SevenNet-0 (machine-learned potential) predicts that a sheet of ZrNCl (remark: without LO-TO splitting) has a highest Γ-point phonon frequency of 529 1/cm. PBE+D3(BJ) predicts that InGaTe2 (indium gallium telluride) (P63mc) (remark: without LO-TO splitting) has a highest Γ-point phonon frequency of 245 1/cm. SevenNet-l3i5 (machine-learned potential) gives Al2AsSb (P-4m2) ((001) in-plane biaxial strain of +3%, no out-of-plane cell relaxation) (remark: without LO-TO splitting) a highest Γ-point phonon frequency of 297 1/cm. In experiments on unstrained WS2 (P63/mmc), the highest zone-centre phonon is 438.3 cm⁻¹ (powder, 300 K, infrared reflectance). PBE+D3(BJ) gives WS2 (tungsten sulfide) (P63/mmc) (+1.6% isotropic strain within the (0001) plane) (remark: without LO-TO splitting) a highest Γ-point phonon frequency of 431 1/cm. PET-MAD-S 1.6+D3(BJ) (machine-learned potential) predicts that Y4As2Te3 (P-6m2) (remark: without LO-TO splitting) has a highest Γ-point phonon frequency of 226 1/cm. r2SCAN predicts that GaAlP2 (gallium aluminum phosphide) (P3m1) (P = 4 GPa) (remark: without LO-TO splitting) has a highest Γ-point phonon frequency of 476 1/cm. SevenNet-0 (machine-learned potential) gives HfMo2N3 (Immm) (remark: without LO-TO splitting) a highest Γ-point phonon frequency of 542 1/cm. MACE-MPA-0 (machine-learned potential) predicts that CaCrMoO6 (calcium chromium molybdenum oxide) (P312) (remark: without LO-TO splitting) has a highest Γ-point phonon frequency of 680 1/cm.